Formula & Symmetry & Functional & Result & measured \\
\hline
orthorhombic Ga$_{2}$Ru & Fddd & Boltzmann equation in the hybrid HSE06 & fractional contribution of the wave-like channel to κ$_{ph}$ at T = 300 K (BTE, HSE06 force constants) 3.70 %; ratio of maximum to minimum directional lattice thermal conductivity at 300 K from the Boltzmann transport equation with HSE06 1.71; lowest directional lattice thermal conductivity at 300 K from the Boltzmann transport equation with HSE06 6.31 W/m·K; average fractional linewidth Γ/ω at T = 300 K from the HSE06 phonon BTE 1.09 %; average κ$_{L}$ at 300 K (HSE06, BTE) 7.87 W/m·K; average lattice thermal conductivity at 300 K for a grain size of 20 nm (HSE06) 3.89 W/m·K & thermal conductivity = 7 W/(m K) (polycrystal, 95% dense, 295 K, laser flash) \\
YZnAsO & P4/nmm & Boltzmann equation in the hybrid HSE06 & fractional contribution of the wave-like channel to κ$_{ph}$ at T = 300 K (BTE, HSE06 force constants) 3.04 %; ratio of maximum to minimum directional lattice thermal conductivity at 300 K from the Boltzmann transport equation with HSE06 2.26; lowest directional lattice thermal conductivity at 300 K from the Boltzmann transport equation with HSE06 2.89 W/m·K; average fractional linewidth Γ/ω at T = 300 K from the HSE06 phonon BTE 2.33 %; orientation-averaged phonon thermal conductivity at 300 K calculated with the HSE06 hybrid functional 5.32 W/m·K & - \\
monoclinic V$_{4}$Ni$_{2}$O$_{9}$ & Cc & Boltzmann equation in the hybrid HSE06 & fractional contribution of the wave-like channel to κ$_{ph}$ at T = 300 K (BTE, HSE06 force constants) 8.16 %; HSE06 average phonon linewidth-to-frequency ratio at 300 K 1.6 % & - \\
LiMnVO4 & Cmcm & Boltzmann equation in the hybrid HSE06 & fractional contribution of the wave-like channel to κ$_{ph}$ at T = 300 K (BTE, HSE06 force constants) 8.89 %; average fractional linewidth Γ/ω at T = 300 K from the HSE06 phonon BTE 5.36 % & - \\
triclinic Mn$_{4}$CaO$_{8}$ & P$\bar{1}$ & Boltzmann equation in the hybrid HSE06 & fractional contribution of the wave-like channel to κ$_{ph}$ at T = 300 K (BTE, HSE06 force constants) 4.81 %; average fractional linewidth Γ/ω at T = 300 K from the HSE06 phonon BTE 1.65 % & - \\
β-GaNaO$_{2}$ & - & Boltzmann equation in the hybrid HSE06 & fractional contribution of the wave-like channel to κ$_{ph}$ at T = 300 K (BTE, HSE06 force constants) 3.98 %; ratio of maximum to minimum directional lattice thermal conductivity at 300 K from the Boltzmann transport equation with HSE06 1.23; lowest directional lattice thermal conductivity at 300 K from the Boltzmann transport equation with HSE06 8.76 W/m·K; average fractional linewidth Γ/ω at T = 300 K from the HSE06 phonon BTE 1.76 %; orientation-averaged phonon thermal conductivity at 300 K calculated with the HSE06 hybrid functional 9.95 W/m·K & - \\
tetragonal Nb$_{2}$AcCsO$_{7}$ & P4/mmm & Boltzmann equation in the hybrid HSE06 & fractional contribution of the wave-like channel to κ$_{ph}$ at T = 300 K (BTE, HSE06 force constants) 13.05 %; ratio of maximum to minimum directional lattice thermal conductivity at 300 K from the Boltzmann transport equation with HSE06 4.93; lowest directional lattice thermal conductivity at 300 K from the Boltzmann transport equation with HSE06 0.81 W/m·K; average fractional linewidth Γ/ω at T = 300 K from the HSE06 phonon BTE 4.40 %; orientation-averaged phonon thermal conductivity at 300 K calculated with the HSE06 hybrid functional 2.94 W/m·K & - \\
KSrNb2O6F & Immm & Boltzmann equation in the hybrid HSE06 & fractional contribution of the wave-like channel to κ$_{ph}$ at T = 300 K (BTE, HSE06 force constants) 21.85 %; ratio of maximum to minimum directional lattice thermal conductivity at 300 K from the Boltzmann transport equation with HSE06 3.55; lowest directional lattice thermal conductivity at 300 K from the Boltzmann transport equation with HSE06 1.11 W/m·K; average fractional linewidth Γ/ω at T = 300 K from the HSE06 phonon BTE 4.54 %; orientation-averaged phonon thermal conductivity at 300 K calculated with the HSE06 hybrid functional 2.84 W/m·K & - \\
rhombohedral CaSnB$_{2}$O$_{6}$ & R$\bar{3}$ & Boltzmann equation in the hybrid HSE06 & fractional contribution of the wave-like channel to κ$_{ph}$ at T = 300 K (BTE, HSE06 force constants) 2.25 %; ratio of maximum to minimum directional lattice thermal conductivity at 300 K from the Boltzmann transport equation with HSE06 1.76; lowest directional lattice thermal conductivity at 300 K from the Boltzmann transport equation with HSE06 7.21 W/m·K; HSE06 average phonon linewidth-to-frequency ratio at 300 K 1.2 %; average κ$_{L}$ at 300 K (HSE06, BTE) 10.84 W/m·K & - \\
rhombohedral Y$_{2}$C$_{3}$N$_{6}$ & R$\bar{3}$c & Boltzmann equation in the hybrid HSE06 & fractional contribution of the wave-like channel to κ$_{ph}$ at T = 300 K (BTE, HSE06 force constants) 12.26 %; ratio of maximum to minimum directional lattice thermal conductivity at 300 K from the Boltzmann transport equation with HSE06 1.72; lowest directional lattice thermal conductivity at 300 K from the Boltzmann transport equation with HSE06 2.76 W/m·K; average fractional linewidth Γ/ω at T = 300 K from the HSE06 phonon BTE 2.94 %; orientation-averaged phonon thermal conductivity at 300 K calculated with the HSE06 hybrid functional 3.42 W/m·K & - \\
tetragonal BeZnSe$_{2}$ & I$\bar{4}$2d & Boltzmann equation in the hybrid HSE06 & fractional contribution of the wave-like channel to κ$_{ph}$ at T = 300 K (BTE, HSE06 force constants) 0.93 %; ratio of maximum to minimum directional lattice thermal conductivity at 300 K from the Boltzmann transport equation with HSE06 1.02; lowest directional lattice thermal conductivity at 300 K from the Boltzmann transport equation with HSE06 17.90 W/m·K; average fractional linewidth Γ/ω at T = 300 K from the HSE06 phonon BTE 0.53 %; average κ$_{L}$ at 300 K (HSE06, BTE) 18.01 W/m·K; average lattice thermal conductivity at 300 K for a grain size of 20 nm (HSE06) 3.54 W/m·K & - \\
hexagonal MoBa$_{3}$N$_{3}$ & P6$_{3}$/m & Boltzmann equation in the hybrid HSE06 & fractional contribution of the wave-like channel to κ$_{ph}$ at T = 300 K (BTE, HSE06 force constants) 6.18 %; average fractional linewidth Γ/ω at T = 300 K from the HSE06 phonon BTE 3.85 % & - \\
monoclinic V$_{2}$CaO$_{6}$ & C2/m & Boltzmann equation in the hybrid HSE06 & fractional contribution of the wave-like channel to κ$_{ph}$ at T = 300 K (BTE, HSE06 force constants) 11.55 %; ratio of maximum to minimum directional lattice thermal conductivity at 300 K from the Boltzmann transport equation with HSE06 3.18; lowest directional lattice thermal conductivity at 300 K from the Boltzmann transport equation with HSE06 1.85 W/m·K; average fractional linewidth Γ/ω at T = 300 K from the HSE06 phonon BTE 3.78 %; orientation-averaged phonon thermal conductivity at 300 K calculated with the HSE06 hybrid functional 3.65 W/m·K & - \\
Zn2PbSiP4 & I-4 & Boltzmann equation in the hybrid HSE06 & fractional contribution of the wave-like channel to κ$_{ph}$ at T = 300 K (BTE, HSE06 force constants) 0.35 %; ratio of maximum to minimum directional lattice thermal conductivity at 300 K from the Boltzmann transport equation with HSE06 1.17; lowest directional lattice thermal conductivity at 300 K from the Boltzmann transport equation with HSE06 16.79 W/m·K; average fractional linewidth Γ/ω at T = 300 K from the HSE06 phonon BTE 0.83 %; orientation-averaged phonon thermal conductivity at 300 K calculated with the HSE06 hybrid functional 18.7 W/m·K & - \\
rhombohedral UY$_{6}$O$_{12}$ & R$\bar{3}$ & Boltzmann equation in the hybrid HSE06 & fractional contribution of the wave-like channel to κ$_{ph}$ at T = 300 K (BTE, HSE06 force constants) 11.36 %; ratio of maximum to minimum directional lattice thermal conductivity at 300 K from the Boltzmann transport equation with HSE06 1.24; lowest directional lattice thermal conductivity at 300 K from the Boltzmann transport equation with HSE06 4.40 W/m·K; HSE06 average phonon linewidth-to-frequency ratio at 300 K 2.2 %; average κ$_{L}$ at 300 K (HSE06, BTE) 4.76 W/m·K & - \\
orthorhombic ordered Sc$_{3.5}$In$_{1.5}$N & Cmmm & Boltzmann equation in the hybrid HSE06 & fractional contribution of the wave-like channel to κ$_{ph}$ at T = 300 K (BTE, HSE06 force constants) 2.19 %; HSE06 average phonon linewidth-to-frequency ratio at 300 K 0.7 % & - \\
β-Ge$_{3}$N$_{4}$ & - & Boltzmann equation in the hybrid HSE06 & fractional contribution of the wave-like channel to κ$_{ph}$ at T = 300 K (BTE, HSE06 force constants) 0.29 %; ratio of maximum to minimum directional lattice thermal conductivity at 300 K from the Boltzmann transport equation with HSE06 2.61; lowest directional lattice thermal conductivity at 300 K from the Boltzmann transport equation with HSE06 43.00 W/m·K; average fractional linewidth Γ/ω at T = 300 K from the HSE06 phonon BTE 0.21 %; orientation-averaged phonon thermal conductivity at 300 K calculated with the HSE06 hybrid functional 66.0 W/m·K & - \\
monoclinic ZrO$_{2}$ & P2$_{1}$/c & Boltzmann equation in the hybrid HSE06 & fractional contribution of the wave-like channel to κ$_{ph}$ at T = 300 K (BTE, HSE06 force constants) 4.44 %; ratio of maximum to minimum directional lattice thermal conductivity at 300 K from the Boltzmann transport equation with HSE06 1.25; lowest directional lattice thermal conductivity at 300 K from the Boltzmann transport equation with HSE06 8.97 W/m·K; average fractional linewidth Γ/ω at T = 300 K from the HSE06 phonon BTE 1.62 %; orientation-averaged phonon thermal conductivity at 300 K calculated with the HSE06 hybrid functional 10.3 W/m·K & thermal conductivity = 7.1 W/(m K) (monoclinic, ceramic, 298 K, undoped) \\
rhombohedral BaSnB$_{2}$O$_{6}$ & R$\bar{3}$ & Boltzmann equation in the hybrid HSE06 & fractional contribution of the wave-like channel to κ$_{ph}$ at T = 300 K (BTE, HSE06 force constants) 5.15 %; ratio of maximum to minimum directional lattice thermal conductivity at 300 K from the Boltzmann transport equation with HSE06 2.02; lowest directional lattice thermal conductivity at 300 K from the Boltzmann transport equation with HSE06 2.76 W/m·K; average fractional linewidth Γ/ω at T = 300 K from the HSE06 phonon BTE 2.06 %; orientation-averaged phonon thermal conductivity at 300 K calculated with the HSE06 hybrid functional 4.62 W/m·K & thermal conductivity = 5.3 W/(m K) (dolomite type, ceramic) \\
GaAs & - & Boltzmann equation in the hybrid HSE06 & fractional contribution of the wave-like channel to κ$_{ph}$ at T = 300 K (BTE, HSE06 force constants) 0.00 %; ratio of maximum to minimum directional lattice thermal conductivity at 300 K from the Boltzmann transport equation with HSE06 1.00; lowest directional lattice thermal conductivity at 300 K from the Boltzmann transport equation with HSE06 45.05 W/m·K; average fractional linewidth Γ/ω at T = 300 K from the HSE06 phonon BTE 0.50 %; orientation-averaged phonon thermal conductivity at 300 K calculated with the HSE06 hybrid functional 45.1 W/m·K & thermal conductivity = 0.46 W/(cm K) (300 K) \\
hexagonal GaCa$_{3}$N$_{3}$ & P6$_{3}$/m & Boltzmann equation in the hybrid HSE06 & fractional contribution of the wave-like channel to κ$_{ph}$ at T = 300 K (BTE, HSE06 force constants) 3.77 %; ratio of maximum to minimum directional lattice thermal conductivity at 300 K from the Boltzmann transport equation with HSE06 1.25; lowest directional lattice thermal conductivity at 300 K from the Boltzmann transport equation with HSE06 6.76 W/m·K; average fractional linewidth Γ/ω at T = 300 K from the HSE06 phonon BTE 1.56 %; orientation-averaged phonon thermal conductivity at 300 K calculated with the HSE06 hybrid functional 7.3 W/m·K & - \\
Ba3In2P4 & C2/c & Boltzmann equation in the hybrid HSE06 & fractional contribution of the wave-like channel to κ$_{ph}$ at T = 300 K (BTE, HSE06 force constants) 10.72 %; ratio of maximum to minimum directional lattice thermal conductivity at 300 K from the Boltzmann transport equation with HSE06 1.22; HSE06 lattice thermal conductivity along the least conductive direction at 300 K 1.12 W/m·K; average fractional linewidth Γ/ω at T = 300 K from the HSE06 phonon BTE 2.32 %; average κ$_{L}$ at 300 K (HSE06, BTE) 1.26 W/m·K & - \\
trigonal Hf$_{5}$Rb$_{4}$O$_{12}$ & P$\bar{3}$m1 & Boltzmann equation in the hybrid HSE06 & fractional contribution of the wave-like channel to κ$_{ph}$ at T = 300 K (BTE, HSE06 force constants) 6.33 %; ratio of maximum to minimum directional lattice thermal conductivity at 300 K from the Boltzmann transport equation with HSE06 1.28; lowest directional lattice thermal conductivity at 300 K from the Boltzmann transport equation with HSE06 5.60 W/m·K; HSE06 average phonon linewidth-to-frequency ratio at 300 K 1.6 %; orientation-averaged phonon thermal conductivity at 300 K calculated with the HSE06 hybrid functional 6.64 W/m·K & - \\
MgZn3Se4 & I-42m & Boltzmann equation in the hybrid HSE06 & fractional contribution of the wave-like channel to κ$_{ph}$ at T = 300 K (BTE, HSE06 force constants) 1.00 %; ratio of maximum to minimum directional lattice thermal conductivity at 300 K from the Boltzmann transport equation with HSE06 1.00; lowest directional lattice thermal conductivity at 300 K from the Boltzmann transport equation with HSE06 12.92 W/m·K; average fractional linewidth Γ/ω at T = 300 K from the HSE06 phonon BTE 0.80 %; average κ$_{L}$ at 300 K (HSE06, BTE) 12.93 W/m·K; average lattice thermal conductivity at 300 K for a grain size of 20 nm (HSE06) 2.84 W/m·K & - \\
kesterite SnZnAg$_{2}$Te$_{4}$ & - & Boltzmann equation in the hybrid HSE06 & fractional contribution of the wave-like channel to κ$_{ph}$ at T = 300 K (BTE, HSE06 force constants) 3.98 %; ratio of maximum to minimum directional lattice thermal conductivity at 300 K from the Boltzmann transport equation with HSE06 1.03; lowest directional lattice thermal conductivity at 300 K from the Boltzmann transport equation with HSE06 1.83 W/m·K; average fractional linewidth Γ/ω at T = 300 K from the HSE06 phonon BTE 3.27 %; orientation-averaged phonon thermal conductivity at 300 K calculated with the HSE06 hybrid functional 1.9 W/m·K & - \\
sapphire (Al$_{2}$O$_{3}$) & - & Boltzmann equation in the hybrid HSE06 & fractional contribution of the wave-like channel to κ$_{ph}$ at T = 300 K (BTE, HSE06 force constants) 1.73 %; ratio of maximum to minimum directional lattice thermal conductivity at 300 K from the Boltzmann transport equation with HSE06 1.10; lowest directional lattice thermal conductivity at 300 K from the Boltzmann transport equation with HSE06 34.53 W/m·K; HSE06 average phonon linewidth-to-frequency ratio at 300 K 0.7 %; orientation-averaged phonon thermal conductivity at 300 K calculated with the HSE06 hybrid functional 35.72 W/m·K & thermal conductivity = 36 W/(m K) (α, 300 K) \\
triclinic Ga$_{2}$Au$_{2}$Zn$_{3}$CdS$_{8}$ & P1 & Boltzmann equation in the hybrid HSE06 & fractional contribution of the wave-like channel to κ$_{ph}$ at T = 300 K (BTE, HSE06 force constants) 42.05 %; lattice thermal conductivity anisotropy κ$_{max}$/κ$_{min}$ at 300 K (HSE06) 1.29; HSE06 lattice thermal conductivity along the least conductive direction at 300 K 0.34 W/m·K; HSE06 average phonon linewidth-to-frequency ratio at 300 K 6.4 %; average κ$_{L}$ at 300 K (HSE06, BTE) 0.39 W/m·K & - \\
monoclinic Nd$_{2}$O$_{4}$ & C2/m & Boltzmann equation in the hybrid HSE06 & fractional contribution of the wave-like channel to κ$_{ph}$ at T = 300 K (BTE, HSE06 force constants) 1.69 %; ratio of maximum to minimum directional lattice thermal conductivity at 300 K from the Boltzmann transport equation with HSE06 1.41; lowest directional lattice thermal conductivity at 300 K from the Boltzmann transport equation with HSE06 7.87 W/m·K; HSE06 average phonon linewidth-to-frequency ratio at 300 K 1.7 %; orientation-averaged phonon thermal conductivity at 300 K calculated with the HSE06 hybrid functional 10.02 W/m·K & - \\
wolframite-type MoNiO$_{4}$ & - & Boltzmann equation in the hybrid HSE06 & fractional contribution of the wave-like channel to κ$_{ph}$ at T = 300 K (BTE, HSE06 force constants) 5.76 %; HSE06 average phonon linewidth-to-frequency ratio at 300 K 2.4 % & - \\
Sr6HfO8 & Fm-3m & Boltzmann equation in the hybrid HSE06 & fractional contribution of the wave-like channel to κ$_{ph}$ at T = 300 K (BTE, HSE06 force constants) 7.36 %; ratio of maximum to minimum directional lattice thermal conductivity at 300 K from the Boltzmann transport equation with HSE06 1.00; lowest directional lattice thermal conductivity at 300 K from the Boltzmann transport equation with HSE06 4.51 W/m·K; HSE06 average phonon linewidth-to-frequency ratio at 300 K 2.8 %; orientation-averaged phonon thermal conductivity at 300 K calculated with the HSE06 hybrid functional 4.51 W/m·K & - \\
tetragonal Sn$_{2}$Ca$_{3}$N$_{2}$ & I4/mmm & Boltzmann equation in the hybrid HSE06 & fractional contribution of the wave-like channel to κ$_{ph}$ at T = 300 K (BTE, HSE06 force constants) 3.38 %; average fractional linewidth Γ/ω at T = 300 K from the HSE06 phonon BTE 2.92 % & - \\
spinel CdIn2O4 & Fd-3m & Boltzmann equation in the hybrid HSE06 & fractional contribution of the wave-like channel to κ$_{ph}$ at T = 300 K (BTE, HSE06 force constants) 3.07 %; ratio of maximum to minimum directional lattice thermal conductivity at 300 K from the Boltzmann transport equation with HSE06 1.00; HSE06 lattice thermal conductivity along the least conductive direction at 300 K 17.2 W/m·K; average fractional linewidth Γ/ω at T = 300 K from the HSE06 phonon BTE 1.56 %; average κ$_{L}$ at 300 K (HSE06, BTE) 17.23 W/m·K & - \\